DFT results

- tetragonal Tl2MgSnTe4 (I-42m), gap: HSE06, wavelength: 589, thickness: 500: r²SCAN with spin-orbit coupling, by independent particles and with the shift to HSE06's gap, where absorption reaches 1 per μm (remark: 0.60 eV above the gap) photon energy at α = 1 × 10⁴ cm⁻¹ including spin-orbit coupling (SOC) 1.42 eV
- orthorhombic GeAsSe (Pnna): HSE06+D3 computed bandgap energy 1.98 eV
- monoclinic Nb2As3 (C2/m): r2SCAN G-modulus 59 GPa, Young's modulus 147 GPa
- hexagonal Nd2Mn3Cu9As7 (P-6): r2SCAN formation energy -0.46 eV atom⁻¹
- monoclinic Ba2IrAu (P21/m): G0W0@r²SCAN G0W0 quasiparticle lifetime of electrons 2 eV above the Fermi level 3.3 fs, G0W0 electron inelastic mean free path at 2 eV 0.9 nm, G0W0 electron inelastic mean free path at 5 eV 0.4 nm, G0W0 hole lifetime at 2 eV 5.0 fs, inelastic mean free path (IMFP) of 2 eV holes from G₀W₀ 1.0 nm
- hexagonal ZrRh6Ge4 (P-6m2): r2SCAN V/N 15.1 Å³/atom
- rhombohedral Ti2Ta2C3 (R-3m): r2SCAN density 9.93 g/cc, atomization energy per atom 7.65 eV atom⁻¹, D(EF) 0.41 per eV per atom
- tetragonal Cu2BeGeTe4 (I-4): r²SCAN+rVV10 G-modulus 31 GPa, Young's modulus 80 GPa
- orthorhombic Mg2HgTe3 (Imm2): DD-RSH-CAM with spin-orbit coupling computed bandgap difference (lowest direct − fundamental, DD-RSH-CAM) 0.00 eV
- In6WO12 (R-3): r2SCAN largest principal value of the r2SCAN BTE lattice thermal conductivity tensor at 300 K 4.06 W m⁻¹ K⁻¹
- tetragonal ordered ZnTe0.2Se0.8 (I-4): r²SCAN+rVV10 computed bandgap energy 1.82 eV
- BeHgSn2As4 (I-42m), (001) surface: r²SCAN+rVV10 surface energy σ 0.74 J m⁻²
- tetragonal CaMgAl3 (I-4m2): r2SCAN density 2.18 g/cc, energy relative to competing phases 23 meV/atom, atomization energy per atom 3.12 eV atom⁻¹, D(EF) 0.23 per eV per atom
- monoclinic BaCrTeO6 (C2), (10-1)-oriented surface: r2SCAN surface energy σ 0.62 J m⁻²
- tetragonal lithium indium ditelluride (LiInTe2) (I-42d): r²SCAN with independent particles and HSE06's gap, at long wavelengths Δn(ω→0) in the IPA 0.003, long-wavelength refractive index (IPA) 2.58
- orthorhombic ordered ZnTe0.8S0.2 (Imm2): r2SCAN density 5.43 g/cc, energy relative to competing phases 31 meV/atom, atomization energy per atom 2.56 eV atom⁻¹
- tetragonal zinc carbodiimide (ZnCN2) (I-42d): G0W0 with spin-orbit coupling computed bandgap energy 5.63 eV [experimental value: band gap = 4.32 eV (indirect gap)]
- orthorhombic Cs2HfS3 (Cmcm): r²SCAN+rVV10 V/N 32.8 Å³/atom
- rhombohedral LiLuSe2 (R-3m): HSE06 computed bandgap energy 2.52 eV
- tetragonal Ag2Cu2TiS4 (I-42m): r²SCAN+rVV10 formation energy -0.59 eV atom⁻¹
- NaLi2La7Fe2O16 (Cm): r2SCAN formation energy -3.01 eV atom⁻¹
- monoclinic Ge2TeS2 (Cc), (110)-oriented surface: r²SCAN+rVV10 (remark: may be polar) surface energy σ 0.27 J m⁻²
- trigonal ScAl2CON (P3m1): HSE06 computed bandgap energy 3.30 eV
- hexagonal LuPdSn (P-62m): r2SCAN total magnetic moment per atom 0.00 Bohr magnetons per atom
- monoclinic BaSiP2 (C2/c): r2SCAN largest principal value of the r2SCAN BTE lattice thermal conductivity tensor at 300 K 1.22 W m⁻¹ K⁻¹
- monoclinic CsSn6Te8 (C2/m): r²SCAN+rVV10 spin polarization P of the electric current (P < 0 for minority spin) 0.00 %, r.m.s. velocity on the Fermi surface 3.83 10⁵ m/s, ħω_p (minimum over directions) 0.52 eV, ρλ figure of merit 42.8 10⁻¹⁶ Ω m², resistivity times electron mean free path along the axis where the product is smallest 25.6 10⁻¹⁶ Ω m², resistivity scaling figure of merit ρ0 × λ (worst axis) 574.4 10⁻¹⁶ Ω m²
- AlB2-type magnesium diboride (P6/mmm): r²SCAN+rVV10 Drude plasma frequency for E ∥ a 7.32 eV, plasma frequency along the b axis 7.32 eV, plasma frequency for light polarized along c 6.79 eV, plasma frequency maximized over polarization directions 7.32 eV
- cubic CrAl7 (Fm-3m), (110)-oriented surface: r2SCAN surface energy σ 1.17 J m⁻²
- orthorhombic Li3Sr3Ni4N4 (Immm): Meep, on r²SCAN extinction ratio of the wire-grid polariser at a wavelength of 193 nm 10.9 dB, transmittance of the wire-grid polariser at a wavelength of 193 nm 27 %
- LiLuS2 (R-3m): r2SCAN V/N 19.4 Å³/atom
- hexagonal Dy2NiAs2 (P63/mmc): r2SCAN bulk modulus 104 GPa
- SrFe2(SeO3)4 (P2/m), (112) surface: r²SCAN+U surface energy σ 0.44 J m⁻²